Calculated properties

r2SCAN gives HfCoSi (space group No. 166) (at the lattice parameters of VCoSi) an elastic constant C$_{33}$ of 360.5 GPa, an elastic constant C$_{44}$ of 140.5 GPa, a Hill-averaged Poisson ratio of 0.363, a polycrystalline longitudinal sound velocity of 6.267 km s⁻¹, a v$_t$ (polycrystal) of 2.903 km s⁻¹ and an elastic-constant Debye temperature T$_D$ of 410.9 K.
r2SCAN predicts that MnFe6 (space group C2/m) (+3% uniaxial strain along [010]) (remark: not the ground state; doubtful: it relaxed to a cell whose proportions differ from the given one's by over 8%) has a calculated bandgap of 0.0 eV.
PBEsol predicts that K$_2$NaZrOF$_5$ (space group No. 107) has an atomic volume of 16 Å^3/atom.
PBEsol predicts that HgGeSe (space group Pmn21) has a first-shell Ge bond distance (max.) of 2.977 Å.
PBEsol+DMFT gives CoPt (space group No. 164) (biaxially strained by +1% in the (0001) plane) a calculated bandgap of 0.0 eV. In the lab, unstrained CoPt (phase not stated) shows a band gap of 0 eV (metallic, no gap).
LAK predicts that rock-salt InAs (space group Fm-3m) (at 2 GPa) has an atomic volume of 24 Å^3/atom. In experiments on InAs (F-43m) at ambient pressure, the volume is 27.79 Å³/atom (diffraction).
LDA predicts that Ta3MoSi2 (space group Fmm2) has a calculated bandgap of 0.0 eV.
r2SCAN gives ordered CdPb$_4$Se$_{1.5}$S$_{0.5}$Te$_3$ (space group No. 6) (remark: doubtful: the cells may differ in a second way, such as a distortion that only some of them made, so their differences needn't come from the stated change) a hole eff. mass (directional harmonic avg.) of 0.372 mₑ.
MACE-MPA-0 (machine-learned potential) gives LaCaPO (space group No. 166) a B$_0$ of 67 GPa.
MACE-MPA-0 (machine-learned potential) predicts that ordered Sn$_{0.75}$Ge$_{0.25}$O$_2$ (space group No. 71) (biaxially strained by -0.8% in the (001) plane) has a strain-induced change in total energy of 2.420 meV atom⁻¹ and a mean in-plane normal stress in the tension-positive convention of -4.171 GPa.
TASK predicts that ordered RbTe$_{0.75}$Se$_{0.25}$ (space group No. 6) (at the lattice parameters of Cs$_4$Te$_3$Se) has a calculated bandgap of 1.8 eV.
PET-OMat-S (machine-learned potential) gives ordered In$_{0.25}$Al$_{0.75}$Sb$_{0.25}$As$_{0.75}$ (space group No. 1) a G$_{VRH}$ of 31.88 GPa, a Young's modulus (Voigt–Reuss–Hill average) of 80.51 GPa, a Hill-averaged Poisson ratio of 0.263, a Vickers hardness H$_V$ from an empirical formula of 4.813 GPa, a polycrystalline longitudinal sound velocity of 4.833 km s⁻¹ and a v$_t$ (polycrystal) of 2.741 km s⁻¹.